With HSE06, we obtain for AgVN2 in I-42d a calculated E_gap of 1.4 eV. With r2SCAN+rVV10, we obtain for the (001) surface of CaSiO3 in P21/c a depth of the valence band maximum below the vacuum level in semilocal DFT of 7.42 eV and a depth of the conduction band minimum below the vacuum level in semilocal DFT of 1.72 eV. With r2SCAN, we obtain for Ta2W3Mo2 in R-3m a volume per atom of 16 A^3/atom. Calculations on Y2Co3Ru3B4 in P6/mmm, no. 191 with r2SCAN yield a volume per atom of 12 A^3/atom. With r2SCAN, we obtain for a neutral scandium-site vacancy in Heusler ScAu2In a vacancy-induced change in total magnetic moment of 0.00 μB. With r2SCAN, we obtain for the (102) surface of LaCdO in P4/nmm, no. 129 a surface energy σ of 0.6 J m-2. With r2SCAN, we obtain for Sc3Pd2Hg3 in P-62m, no. 189 a ρ of 9.98 g/cm³, an energy relative to the most stable decomposition products of 6 meV atom⁻¹, an E_coh of 3.37 eV atom⁻¹ and a total DOS at the Fermi energy of 0.58 per eV per atom. Calculations on Y5Al2Bi in I4/mcm, no. 140 with r2SCAN+rVV10 yield a ρ of 5.37 g/cm³, an energy relative to the most stable decomposition products of 3 meV atom⁻¹, an E_coh of 4.53 eV atom⁻¹ and a total DOS at the Fermi energy of 0.73 per eV per atom. With PBEsol, we obtain for CaAg6Si2 in P4/mmm, no. 123 a shear modulus μ of 31 GPa and a Young's modulus E of 84 GPa. With r2SCAN+rVV10, we obtain for the (10-10) surface of Li2TcF6 in P-31m, no. 162 a depth of the conduction band minimum below the vacuum level in semilocal DFT of 3.78 eV and a depth of the valence band maximum below the vacuum level in semilocal DFT of 6.62 eV. With r2SCAN+D4, we obtain for the (150) surface of YAlC in Cmcm a vacuum work function of 3.5 eV. With HSE06, we obtain for BiAl72O72N23 in P3m1 a calculated E_gap of 2.8 eV. Calculations on arsenopyrite-type RuSbTe with r2SCAN+rVV10 yield a calculated E_gap of 0.9 eV. Measurements on RuSbTe (P21/c) find a band gap of 0.5 eV (thermal gap, from data above 500 K, resistivity vs temperature). Calculations on ScHf6N8 in Fm-3m, no. 225 with r2SCAN yield a bulk elastic modulus of 254 GPa. Calculations on CaV2O5 in Pmmn with HSE06 (on a learned potential's structures, which DFT didn't relax again where its forces were small, with any size correction from that potential's own relaxations, and in HSE06's lattice) yield a lowest barrier to long-range interstitial H migration with the HSE06 hybrid functional of 0.376 eV. With r2SCAN, we obtain for HfZr3N4 in Cmmm an E_f of -1.9 eV atom⁻¹. With r2SCAN, we obtain for the (331) surface of fluorite-type PtSn2 in Fm-3m, no. 225 a vacuum work function of 4.4 eV. With r2SCAN, we obtain for Fe7Ga3 in C2/m, no. 12 a shear modulus μ of 50 GPa and a Young's modulus E of 135 GPa. With r2SCAN, we obtain for Mn4Fe3Al in C2/m, no. 12 a shear modulus μ of 67 GPa and a Young's modulus E of 165 GPa. Calculations on the (331) surface of MgAuIn in F-43m, no. 216 with r2SCAN yield a surface energy σ of 0.9 J m-2. With the study of adsorption in HSE06+D4 (starting from r2SCAN's structures), we obtain for the (10-14) surface of HfTiC2 in R-3m a H adsorption energy (HSE06+D4) of -0.80 eV, a S adsorption energy (HSE06+D4) of -1.58 eV and a hydrogen adsorption energy minus sulfur adsorption energy using HSE06 with the D4 dispersion correction of 0.78 eV. Calculations on ZrV2O6 in Cm, no. 8 with r2SCAN+U yield a volume per atom of 11 A^3/atom. Calculations on La3ZrPd12 in P4/mmm with r2SCAN yield a ρ of 10.37 g/cm³, an energy relative to the most stable decomposition products of 5 meV atom⁻¹, an E_coh of 4.99 eV atom⁻¹ and a total DOS at the Fermi energy of 0.21 per eV per atom. With r2SCAN, we obtain for Sm3Rh2Ge3 in Cmcm, no. 63 a shear modulus μ of 44 GPa and a Young's modulus E of 114 GPa. Calculations on a fluorine interstitial in MnFe2Sn3 in Cmmm, no. 65 with r2SCAN (remark: with a doubt in its output) yield a F–host binding energy for a single guest atom of 3.32 eV. Calculations on Ag3AsSe3 in R3c, no. 161 with r2SCAN+rVV10 yield a volume per atom of 23 A^3/atom. As measured, Ag3AsSe3 (R3c) has a volume of 23.06 Å³/atom (diffraction). Calculations on Hg2Al(BC4N4)3(CN)4 in P3m1, no. 156 with HSE06+D3 yield a magnetic moment of 0.0 μB per atom. With r2SCAN, we obtain for Ta4CN in C2/m, no. 12 a volume per atom of 14 A^3/atom. Calculations on the (101) surface of Zn5TeSe4 in I-4m2 with r2SCAN yield a surface energy σ of 0.5 J m-2. Calculations on SrPt2As2 in P2_1/c, no. 14 with r2SCAN+rVV10 yield a ρ of 10.56 g/cm³, an energy relative to the most stable decomposition products of 55 meV atom⁻¹, an E_coh of 4.91 eV atom⁻¹ and a total DOS at the Fermi energy of 0.56 per eV per atom. With r2SCAN, we obtain for half-Heusler ThNiSn a ρ of 9.63 g/cm³, an energy relative to the most stable decomposition products of -107 meV atom⁻¹ and an E_coh of 5.35 eV atom⁻¹. With r2SCAN, we obtain for OsNb8Mo3O32 in P1, no. 1 a site magnetic moment (max.) of 0.59 μB, a magnetic polarization J of 0.00 T and an E(lowest non-FM order) − E(FM) of -5 meV per magnetic atom.